| Crystal | Space group | experiment | Method | Remark | Static εr |
|---|---|---|---|---|---|
| Sb2AsPO8 | No. 6 | - | PBE+D3(BJ) | - | 27.1 |
| Al5GaN6 | No. 157 | - | DFT-PBEsol | - | 8.9 |
| K2TeO3 | No. 147 | - | DFT-PBEsol | - | 7.2 |
| AlGa3O6 | R3 | - | DFT-PBE | - | 14.8 |
| Ga3AlP2As2 | Pm | - | DFT-PBEsol | doubtful | 13.4 |
| ScInGa2O6 | No. 164 | - | DFT-PBEsol | - | 17.9 |
| ScAlN2 | No. 166 | - | DFT-PBE | - | 33.7 |
| LaBr2Cl | No. 6 | - | r²SCAN+D3(BJ)-ATM | - | 9.4 |
| ZrSiO4 | No. 150 | ZrSiO4 (zircon, I41/amd): static permittivity = 12 (ceramic, approximate value) | DFT-PBE | - | 4.7 |
| Hf2ZrTiO8 | C222 | - | DFT-PBEsol | - | 20.7 |
| Mg3SiGe2N3P3 | No. 157 | - | DFT-PBEsol | - | 11.0 |
| ScGa2AlN4 | No. 10 | - | DFT-PBEsol | - | 46.1 |
| TiO2 | P6222 | TiO2 (tetragonal): static permittivity = 100 (at 1 MHz) | DFT-PBE | - | 8.5 |
| ZrSnSi2O8 | No. 71 | - | DFT-PBE | - | 19.4 |
| BN | F-43m | static permittivity = 7.1 (300 K, infrared reflectivity) | DFT-PBE | - | 6.9 |
| zircon-type ScPO4 | I41/amd | - | DFT-PBEsol | - | 11.4 |
| Sc2Ga3AlN6 | No. 156 | - | DFT-PBEsol | - | 49.3 |
| AlInB2O6 | No. 148 | - | DFT-PBEsol | - | 9.2 |
| K2NaAlH6 | No. 225 | - | DFT-PBEsol | - | 8.3 |
| cubic perovskite KMgF3 | - | static permittivity = 5.98 | r²SCAN+D3(BJ) | - | 6.0 |
| CdAlGaSe4 | No. 82 | - | DFT-r2SCAN | - | 9.2 |
| Ga2AlP3 | I-4m2 | - | DFT-PBEsol | - | 11.9 |
| zinc-blende ZnS | F-43m | static permittivity = 8.5 (zincblende) | DFT-PBE | - | 9.5 |
| CsCl | No. 221 | static permittivity = 7.2 | DFT-PBE | - | 10.1 |
| BaLi2GeSe4 | No. 121 | - | DFT-PBEsol | doubtful | 10.0 |
| AlIn2F9 | P-3m1 | - | DFT-PBEsol | - | 6.2 |
| Ba6N2BiSb | No. 187 | - | DFT-PBE | doubtful | 43.1 |
| Mg2TiGeO6 | No. 146 | - | DFT-PBEsol | - | 15.2 |
| MgCd2ZnS4 | No. 6 | - | r²SCAN+D4 | - | 8.0 |
| SiGeC2 | No. 115 | - | DFT-PBE | - | 10.8 |
| BaSr3F4Cl4 | No. 107 | - | DFT-PBE | - | 10.5 |
| BaPCl | Cc | - | DFT-PBEsol | doubtful | 12.1 |